DFT results

HfZrSn2S8 (Pm, No. 6), +2% (001) biaxial strain
functional: PET-OMAD-S+D3(BJ) (machine-learned potential)
V/N: 21.4 A^3/atom

InSbSeTe2 (R3m, No. 160)
functional: PBE+D3(BJ)
V/N: 29.1 A^3/atom

Cu2InGaSe4 (I-4, No. 82)
functional: PBEsol
V/N: 22.9 A^3/atom

LiRhSc2 (Fm-3m, No. 225)
functional: PBEsol
V/N: 17.0 A^3/atom

TaMoS2Se2 (P3m1, No. 156)
functional: PBE+D3(BJ)
V/N: 19.2 A^3/atom

cubic lead hafnate, starting symmetry: Pmmm
functional: PET-MAD-S 1.6 (machine-learned potential)
V/N: 14.1 A^3/atom
experimental value: PbHfO3 (Pbam): volume 14.12 Å³/atom (diffraction)

gold (Fm-3m, No. 225)
functional: PW91
V/N: 18.2 A^3/atom
experimental value: volume 16.88 Å³/atom (293 K, diffraction)

Mg3CdNi2Te6 (Pm, No. 6)
functional: SevenNet-l3i5 (machine-learned potential)
V/N: 30.0 A^3/atom

Ni2InSb (Pmn2_1, No. 31), uniaxial strain ∥ [001]: -3%
functional: CHGNet 0.3.0 (machine-learned potential)
V/N: 16.8 A^3/atom

TaNbAsP (Imm2), +0.75% biaxial strain in the (001) plane
functional: MACE-MPA-0 (machine-learned potential)
V/N: 16.6 A^3/atom

TaO2F (P42/mmc), -2.4% biaxial strain in the (100) plane
functional: PBEsol
V/N: 14.4 A^3/atom

HfSn3O8 (Cmmm, No. 65), under 1.5 GPa
functional: CHGNet 0.3.0 (machine-learned potential)
V/N: 11.1 A^3/atom

AgCuGa2Se4 (I-4, No. 82)
functional: PBE
V/N: 24.2 A^3/atom

InNbO2Te2 (P2_1, No. 4), uniaxial strain ∥ [001]: -1%
functional: PET-OMat-S (machine-learned potential)
V/N: 22.8 A^3/atom

BiGaO3 (C2/m, No. 12)
functional: PBE+D4
V/N: 13.6 A^3/atom

Ga2Al2Sb3P (P3m1), -3% biaxial strain in the (0001) plane
functional: PET-OMat-S (machine-learned potential)
V/N: 26.3 A^3/atom